3C-SiC [F-43m], -3% biaxial strain in the (111) plane / DFT-PBE / lattice parameter a: 4.300 Å / crystallographic density Dx: 3.352 g/cm³ / mean NN distance: 1.854 Å / shortest C–X distance (X in the first shell): 1.854 Å / longest center-to-vertex distance in the C coordination polyhedron: 1.888 Å / strain perpendicular to the (111) plane: 0.635 % [measured: unstrained SiC (β (fcc), F-43m): a = 4.359 Å; unstrained SiC (β, F-43m): density 3.16 g/cm³]
ordered Cd0.5Zn0.5F2 [Cmmm], uniaxially strained by -2% along [100] / DFT-PBEsol / lattice parameter a: 6.827 Å / length of lattice vector b: 6.997 Å / cell length c: 3.352 Å / crystallographic density Dx: 5.265 g/cm³ / mean NN distance: 2.053 Å / shortest F–X distance (X in the first shell): 1.967 Å
ordered Sr0.5Ca0.5CO3 [Pmc21], +2.25% isotropic strain within the (001) plane / DFT (r2SCAN) / lattice parameter a: 5.382 Å / length of lattice vector b: 6.551 Å / cell length c: 7.153 Å / crystallographic density Dx: 3.262 g/cm³ / mean NN distance: 1.523 Å / shortest Sr–X distance (X in the first shell): 2.546 Å [measured: Sr0.5Ca0.5CO3 (Pmc21): a = 5.214, b = 6.43, c = 7.301 Å (diffraction, on the paper's own axes)]
NbTi3C4 [R-3m] / DFT (LDA) / lattice parameter a: 3.052 Å / cell length c: 29.79 Å / crystallographic density Dx: 5.898 g/cm³ / mean NN distance: 2.148 Å / shortest Ti–X distance (X in the first shell): 2.137 Å / longest center-to-vertex distance in the Ti coordination polyhedron: 2.155 Å
Y3Hf3CoHg2 [Amm2], uniaxially strained by -1.6% along [010] / DFT-PBEsol / lattice parameter a: 3.492 Å / length of lattice vector b: 14.01 Å / cell length c: 8.296 Å / crystallographic density Dx: 10.33 g/cm³ / mean NN distance: 2.812 Å / shortest Co–X distance (X in the first shell): 2.498 Å
TiAl3-type VPd3, +2.4% isotropic strain within the (001) plane / DFT-PBEsol / lattice parameter a: 3.906 Å / cell length c: 7.496 Å / crystallographic density Dx: 10.75 g/cm³ / mean NN distance: 2.706 Å / shortest V–X distance (X in the first shell): 2.706 Å / longest center-to-vertex distance in the V coordination polyhedron: 2.762 Å [measured: unstrained VPd3 (D022, I4/mmm): a = 3.847, c = 7.753 Å]
ordered HgS0.2Se0.8 [R3m], uniaxially strained by -2% along [0001] / DFT-PBEsol / lattice parameter a: 4.336 Å / cell length c: 51.76 Å / crystallographic density Dx: 7.987 g/cm³ / mean NN distance: 2.620 Å / shortest Se–X distance (X in the first shell): 2.644 Å / longest center-to-vertex distance in the Se coordination polyhedron: 2.659 Å
β-tetraphosphorus pentasulfide, uniaxially strained by +0.75% along [001] / r2SCAN+D3(BJ) / lattice parameter a: 6.374 Å / length of lattice vector b: 10.81 Å / cell length c: 6.648 Å / crystallographic density Dx: 2.298 g/cm³ / mean NN distance: 2.107 Å / shortest S–X distance (X in the first shell): 2.101 Å [measured: unstrained P4S5 (β, P21/m): density 2.26 g/cm³ (single crystal, X-ray density, X-ray diffraction)]
BeGeCTe [I212121] / DFT-PBEsol / lattice parameter a: 4.908 Å / length of lattice vector b: 4.972 Å / cell length c: 10.88 Å / crystallographic density Dx: 5.534 g/cm³ / mean NN distance: 2.074 Å / shortest Te–X distance (X in the first shell): 2.537 Å
ordered Ge0.25Si0.75 [P-4m2] / DFT-PBE / lattice parameter a: 3.920 Å / cell length c: 5.537 Å / crystallographic density Dx: 3.061 g/cm³ / mean NN distance: 2.390 Å / shortest Ge–X distance (X in the first shell): 2.420 Å / longest center-to-vertex distance in the Ge coordination polyhedron: 2.420 Å
PbSbAsO6 [P312], +2.4% biaxial strain in the (0001) plane / DFT-PBEsol / lattice parameter a: 5.275 Å / cell length c: 5.276 Å / crystallographic density Dx: 6.529 g/cm³ / mean NN distance: 1.983 Å / shortest Sb–X distance (X in the first shell): 2.029 Å / longest center-to-vertex distance in the Sb coordination polyhedron: 2.029 Å
ScInGa2O6 [P-3m1] / DFT-PBEsol / lattice parameter a: 3.311 Å / cell length c: 11.88 Å / crystallographic density Dx: 5.816 g/cm³ / mean NN distance: 1.980 Å / shortest In–X distance (X in the first shell): 2.188 Å / longest center-to-vertex distance in the In coordination polyhedron: 2.188 Å
lanthanum silver oxysulfide (LaAgOS) [P3m1], uniaxially strained by +3.6% along [1-100] / DFT-PBEsol / lattice parameter a: 4.217 Å / cell length c: 5.767 Å / crystallographic density Dx: 5.705 g/cm³ / mean NN distance: 2.374 Å / shortest La–X distance (X in the first shell): 2.360 Å / longest center-to-vertex distance in the La coordination polyhedron: 2.467 Å [measured: unstrained LaAgOS (P4/nmm): density 6.3 g/cm³ (directly measured, not from X-ray cell, measured density)]
Gd2Au6Zn3 [R-3c] / PBE+U / lattice parameter a: 8.237 Å / cell length c: 22.37 Å
trigonal Te [P3221], +2.4% uniaxial strain along [0001] / PBE+D3(BJ) / lattice parameter a: 4.266 Å / cell length c: 6.116 Å / crystallographic density Dx: 6.594 g/cm³ / mean NN distance: 2.922 Å / shortest Te–X distance (X in the first shell): 2.922 Å / longest center-to-vertex distance in the Te coordination polyhedron: 2.922 Å [measured: unstrained Te (hexagonal-rhombohedral, metallic, P3121): density 6.24 g/cm³; unstrained Te (trigonal, P3121): a = 4.46, c = 5.95 Å]
La3Fe5TiO14 [P321] / PBE+U / lattice parameter a: 8.294 Å / cell length c: 5.235 Å
Co3Ni2Si10 [R-3m] / DFT-PBE / lattice parameter a: 3.798 Å / cell length c: 46.72 Å / crystallographic density Dx: 4.908 g/cm³ / mean NN distance: 2.300 Å / shortest Co–X distance (X in the first shell): 2.262 Å / longest center-to-vertex distance in the Co coordination polyhedron: 2.344 Å
ordered In0.25Al0.75N [Cm], uniaxially strained by +0.5% along [001] / DFT-PBEsol / lattice parameter a: 11.78 Å / length of lattice vector b: 3.201 Å / cell length c: 5.602 Å / crystallographic density Dx: 4.482 g/cm³ / mean NN distance: 1.921 Å / shortest N–X distance (X in the first shell): 1.862 Å
HfTiN2 [Pmmn] / DFT-PBE / lattice parameter a: 3.125 Å / length of lattice vector b: 4.414 Å / cell length c: 6.227 Å / crystallographic density Dx: 9.834 g/cm³ / mean NN distance: 2.170 Å / shortest Hf–X distance (X in the first shell): 2.190 Å
C40 tungsten disilicide, -4.5% isotropic strain within the (0001) plane / DFT-PBE / lattice parameter a: 4.405 Å / cell length c: 6.876 Å / crystallographic density Dx: 10.35 g/cm³ / mean NN distance: 2.515 Å / shortest Si–X distance (X in the first shell): 2.506 Å / longest center-to-vertex distance in the Si coordination polyhedron: 2.626 Å [measured: unstrained WSi2 (CrSi2 type (C40), P6222): density 10.12 g/cm³ (X-ray density); unstrained WSi2 (CrSi2 type, hexagonal, P6222): a = 4.614, c = 6.414 Å (300 K)]
AgCu2Sn [Fm-3m], +1.5% biaxial strain in the (111) plane / DFT-PBE / lattice parameter a: 6.425 Å / crystallographic density Dx: 8.860 g/cm³ / mean NN distance: 2.732 Å / shortest Sn–X distance (X in the first shell): 2.729 Å / longest center-to-vertex distance in the Sn coordination polyhedron: 2.800 Å / strain perpendicular to the (111) plane: -1.067 %
iron digermanide (FeGe2) [Fmmm] / DFT-PBEsol / lattice parameter a: 4.883 Å / length of lattice vector b: 8.232 Å / cell length c: 8.247 Å / crystallographic density Dx: 8.059 g/cm³ / mean NN distance: 2.491 Å / shortest Fe–X distance (X in the first shell): 2.441 Å [measured: FeGe2 (tetragonal, I4/mcm): density 7.7 g/cm³]
InGaCuO4 [R3m], uniaxially strained by -2% along [0001] / DFT-PBEsol / lattice parameter a: 3.407 Å / cell length c: 24.07 Å / crystallographic density Dx: 6.425 g/cm³ / mean NN distance: 1.958 Å / shortest In–X distance (X in the first shell): 2.174 Å / longest center-to-vertex distance in the In coordination polyhedron: 2.245 Å
InGaPAs [P3m1] / DFT-PBEsol / lattice parameter a: 4.068 Å / cell length c: 6.705 Å / crystallographic density Dx: 5.018 g/cm³ / mean NN distance: 2.431 Å